Computed values

delafossite silver gallium oxide [No. 166], -1% uniaxial strain parallel to [112̄0]; DD-r²SCANH; theoretical Eg: 2.50 eV; vs lab value: unstrained AgGaO2 (3-layer polytype, R-3m): band gap = 2.5 eV (powder, diffuse reflectance)
MoTi₅C₄Si₂ [No. 156]; PBEsol; wavenumber of the lowest-lying optical phonon at the Brillouin zone centre (negative if imaginary): 92.59 cm⁻¹; phonon contribution to the basal-plane electrical resistivity at 300 K: 19.87 micro-ohm cm; e-ph resistivity at 300 K (I ∥ c): 36.69 micro-ohm cm; λe-ph: 0.302; 300 K electron mean free path: 8.843 nm
Pd₂AuSn₂ [No. 164]; AM05; atomic volume: 19.3 Å³ per atom
Cd₅HgSe₄Te₂ [No. 156]; LDA; atomic volume: 29.3 Å³ per atom
PtAu2 [C2/m], +2.4% uniaxial strain along [100]; HSE06; atomic volume: 16.7 Å³ per atom
Sr₂Zn₂In₂Cd₃Ga [No. 5]; r²SCAN (remark: without LO-TO splitting); highest-frequency Γ mode without LO–TO splitting: 188 cm⁻¹
HfZnBi [I4/mmm]; PET-OMat-S (machine-learned potential); heat of formation: -0.14 eV/atom
Mn₂Ge [No. 194], -0.5% (0001) biaxial strain; r²SCAN; lattice parameter a: 4.225 Å; c-axis length: 5.290 Å; D_calc: 7.413 g/cm^3; mean nearest-neighbour (NN) spacing: 2.508 Å; d_min(Ge–first shell): 2.439 Å; maximum first-shell bond length around germanium: 2.775 Å
KIrSe₂ [No. 160]; HSE06; wavenumber of the lowest-lying optical phonon at the Brillouin zone centre (negative if imaginary): 95.36 cm⁻¹
Ga4BAs5 [I-4]; r²SCAN; lattice parameter a: 8.658 Å; c-axis length: 5.499 Å; D_calc: 5.352 g/cm^3; mean nearest-neighbour (NN) spacing: 2.272 Å
In₂Ga₂As₃P [No. 160]; HSE06; heat of formation: -0.23 eV/atom
La₂S₃ (lanthanum sulfide) [No. 12]; r²SCAN; D_calc: 3.912 g/cm^3; mean nearest-neighbour (NN) spacing: 2.863 Å; lattice parameter a: 7.390 Å; unit-cell parameter b: 12.74 Å; c-axis length: 7.156 Å; cell angle beta (conventional cell): 109.5 degrees; vs lab value: La2S3 (cubic, I-43d): density = 4.9 g/cm³ (298 K)
Sr2Fe2OS2H2 [I4/mmm]; r²SCAN; D_calc: 4.270 g/cm^3; mean nearest-neighbour (NN) spacing: 2.341 Å; lattice parameter a: 4.013 Å; c-axis length: 17.82 Å; mean bond length between the H site and its 4 nearest neighbours: 2.455 Å
Se2Te [C2]; HSE06+D3; D_calc: 5.155 g/cm^3; mean nearest-neighbour (NN) spacing: 2.439 Å; lattice parameter a: 8.063 Å; unit-cell parameter b: 4.391 Å; c-axis length: 5.198 Å; cell angle beta (conventional cell): 91.45 degrees
Sc₄Au₄Cu₃Ag [No. 107]; r²SCAN; theoretical Eg: 0.00 eV
Sr₃Ag₂Zn₂P₄ [No. 164]; HSE06; isotropic shear modulus μ (Hill approximation): 40.42 GPa; isotropic Young's modulus in the Voigt–Reuss–Hill (VRH) scheme: 99.73 GPa; c11: 132.6 GPa; c12: 43.29 GPa; c13: 30.22 GPa; c33: 97.91 GPa
ZrSn₂S₆ [No. 148]; r²SCAN+rVV10 (remark: doubtful: it includes the strain energy of another functional's geometry); heat of formation: -0.95 eV/atom
Ti₄Cd [No. 69]; r²SCAN; density of electronic states g(E) within roughly 0.4 eV on either side of the Fermi level: 1.089 states/eV per atom; maximum phonon frequency at Γ (simulation cell): 279.0 cm⁻¹
In₃GaP₂Sb₂ [No. 5]; PBEsol (remark: without LO-TO splitting); highest-frequency Γ mode without LO–TO splitting: 332 cm⁻¹
ZnSnP₂ (zinc tin phosphide) [No. 115]; HSEsol; theoretical minimum direct band gap: 1.306 eV; vs lab value: ZnSnP2 (I-42d): band gap = 1.66 eV
BaLaZn4 [P6/mmm]; AM05; atomic volume: 24.5 Å³ per atom
Sn₂O [No. 164]; PET-MAD-S 1.6 (machine-learned potential); atomic volume: 20.4 Å³ per atom
NbSnSSe₃ [No. 156]; HSE06; density of electronic states g(E) within roughly 0.2 eV on either side of the Fermi level: 0.561 states/eV per atom
In₅AlP₆ [No. 156]; PBEsol (remark: without LO-TO splitting); highest-frequency Γ mode without LO–TO splitting: 427 cm⁻¹
PrCoCuB₂ [No. 22]; r²SCAN; atomic volume: 13.0 Å³ per atom
Au₃VSe₄ [No. 215], under biaxial strain of +1.5% in the (110) plane, other dimensions fixed; PBEsol; strain energy: 2.944 meV/atom; average in-plane stress (σxx + σyy)/2 (tensile > 0): 1.171 GPa
Ga₂NAs [No. 160]; PET-OMAD-S (machine-learned potential); c44: 43.57 GPa; polycrystalline Poisson's ratio ν (Hill average): 0.321; Vickers hardness (empirical model): 5.821 GPa; longitudinal wave velocity of the polycrystalline aggregate: 5.061 km/s; S-wave velocity of the polycrystalline material: 2.599 km/s; Debye temperature (elastic): 339.6 K
Zr4PtZn [Cmmm]; r²SCAN; D_calc: 8.552 g/cm^3; mean nearest-neighbour (NN) spacing: 2.908 Å; lattice parameter a: 4.599 Å; c-axis length: 4.630 Å; mean bond length between the Zr site and its 12 nearest neighbours: 3.108 Å
NbW5Mo2 [I4/mmm]; HSE06; wavenumber of the lowest-lying optical phonon at the Brillouin zone centre (negative if imaginary): 130.4 cm⁻¹
Nb₂GaC (niobium gallium carbide) [No. 160]; vdW-DF3-opt2; density of electronic states g(E) within roughly 0.2 eV on either side of the Fermi level: 0.400 states/eV per atom; average Fermi velocity: 4.680 10⁵ m/s
CaLaPdZn₂ [No. 44]; HSE06; Debye temperature (elastic): 210.8 K
Bi₂Se₃ (bismuth selenide) [No. 12]; M06-SX; theoretical Eg: 1.04 eV; vs lab value: Bi2Se3 (tetradymite type, R-3m): band gap = 0.28 eV